DFT results

Compound	Symmetry	System	Functional	Remark	Result	lab value
orthorhombic ordered GaTe0.5S0.5	No. 69	-	DFT-PBEsol	-	volume 23.7 Å³/atom	-
B4N3As	P3m1	-	MS2	doubtful: it includes the strain energy of another functional's geometry	formation energy -0.37 eV/atom	-
rutile-type ZrO2	-	-	DFT (LDA)	doubtful: it includes the strain energy of another functional's geometry	formation energy -3.73 eV/atom	ZrO2 (monoclinic, P21/c): formation enthalpy = -261.5 kcal/mol (298 K)
trigonal calcium cadmium phosphide (CaCd2P2)	No. 164	-	GW (G0W0 from PBE)	-	calculated band gap 1.44 eV	band gap = 1.58 eV (powder, photoluminescence)
rhombohedral Rh3Cu3Sn2 intermetallic	No. 166	-	DFT-PBEsol	-	density of states within about 0.2 eV of the Fermi level 0.659 states/eV per atom	-
zircon-type ThGeO4	-	-	DFT-r2SCAN	without LO-TO splitting	highest zone-center phonon 827 cm-1	-
rhombohedral Fe2Ni3 intermetallic	No. 166	-	DFT-PBE	-	magnetic moment 1.37 μB/atom	Fe0.4Ni0.6 (alloy, Fm-3m): saturation moment per atom = 1.45 μB
orthorhombic zirconium hafnium titanium oxide (Zr2HfTiO8)	No. 71	+1.6% biaxial strain in the (001) plane	PET-MAD-S 1.6+D3(BJ) (machine-learned potential)	-	energy relative to the unstrained cell 11.12 meV/atom; mean in-plane stress, positive in tension 8.936 GPa	-
Heusler MnNi2Ge	-	-	DFT-PBE	-	magnetic moment 0.98 μB/atom	-
rhombohedral gallium aluminum nitride (Ga5AlN6)	No. 146	-	DFT-r2SCAN	-	lattice constant a 5.497 Å; lattice constant c 15.48 Å; density 5.651 g/cm³; mean distance to the nearest neighbour 1.923 Å; shortest distance from Ga to its first shell of neighbours 1.941 Å; longest distance from Ga to its first shell of neighbours 1.959 Å	-
AlIn3N4	Cm	-	DFT-r2SCAN	-	lattice constant a 12.60 Å; lattice constant b 3.424 Å; lattice constant c 5.955 Å; density 6.247 g/cm³; mean distance to the nearest neighbour 2.021 Å; β of the conventional cell 117.8 °	-
tin oxide (SnO)	-	atomically thin sheet, +1% biaxial strain in its plane	DFT (LDA)	-	ionization potential 5.64 eV	-
orthorhombic Fe3CoNi2 intermetallic	No. 47	-	DFT-r2SCAN	-	density of states within about 0.2 eV of the Fermi level 0.787 states/eV per atom; spin polarisation near the Fermi level -64.66 %; largest spin moment on one atom 2.952 μB	-
cubic iron selenide (FeSe)	No. 225	-	r²SCAN+rVV10	not the ground state; doubtful	volume 17.8 Å³/atom	FeSe (P4/nmm): volume = 19.66 Å³/atom (295 K, diffraction)
YCo4B	P6/mmm	-	DFT-PBEsol	-	formation energy -0.33 eV/atom	-
orthorhombic ordered Sn0.5Si0.5O2	No. 31	-	DFT-PBEsol	-	density 5.859 g/cm³; mean distance to the nearest neighbour 1.861 Å; lattice constant a 2.963 Å; lattice constant b 9.105 Å; lattice constant c 4.429 Å; mean distance from the Si site to its 6 nearest neighbours 1.840 Å	-
cubic AgMgAuSn intermetallic	No. 216	-	DFT-PBEsol	-	density 9.848 g/cm³; mean distance to the nearest neighbour 2.905 Å; lattice constant a 6.710 Å; mean distance from the Ag site to its 8 nearest neighbours 2.905 Å	-
CePtGa3	I-4m2	-	WC	-	largest spin moment on one atom 0.427 μB	-
AuTa	P4/mmm	on the lattice of AuCu	EAM (force field)	without LO-TO splitting	highest zone-center phonon 223 cm-1	-
cubic barium yttrium tantalum sulfide (Ba2YTaS6)	No. 225	at 4 GPa	DFT-PBEsol	-	lattice constant a 9.854 Å; density 5.116 g/cm³; mean distance to the nearest neighbour 2.615 Å; mean distance from the Y site to its 6 nearest neighbours 2.552 Å	-
rhombohedral copper bismuth oxide (CuBiO2)	No. 166	-	MACE-MPA-0 (machine-learned potential)	-	volume 13.7 Å³/atom	-
hexagonal cadmium zinc oxide (CdZn2O3)	No. 186	-	DFT-PBEsol	doubtful: the gap is so narrow that the bands may be crossed or inverted	calculated band gap 0.08 eV	-
tetragonal strontium calcium titanium oxide (Sr2CaTi3O9)	No. 123	-	DFT-PBEsol	-	volume 11.7 Å³/atom	-
cubic GdPt4In intermetallic	No. 216	-	rSCAN	-	magnetic moment 1.18 μB/atom	-
CuAu-I-type MnPd	-	+4.5% shear strain between [100] and [001]	SCAN	-	magnetic moment 0.00 μB/atom	-
AuBr	-	sheet, +6% uniaxial strain in its plane, at right angles to a shortest lattice vector, other dimensions held	DFT-PBEsol	-	energy relative to the unstrained cell 6.141 meV/atom; uniaxial stress, positive in tension 0.738 N/m	-
orthorhombic titanium niobium nitride (Ti2NbN3)	No. 71	+1.5% uniaxial strain along [100]	DFT-PBE	-	longest distance from Ti to its first shell of neighbours 2.157 Å; mean transverse strain -0.419 %	-
AuAg2Bi	P-6m2	-	MACE-MPA-0 (machine-learned potential)	without LO-TO splitting	highest zone-center phonon 135 cm-1	-
triclinic Ge2Sb2Te5	No. 2	P-1 order with 61% unlike pairs	DFT-PBEsol	-	volume 29.9 Å³/atom	-
tetragonal cesium copper bismuth fluoride (Cs2CuBiF6)	No. 123	-	LDA+U	-	calculated band gap 1.10 eV	-
1T-NbSe2	-	-	rev-vdW-DF2	without LO-TO splitting	highest zone-center phonon 300 cm-1	-
cubic BaSeO4	No. 216	at 5 GPa	HSE06@PBE	-	calculated band gap 5.36 eV	-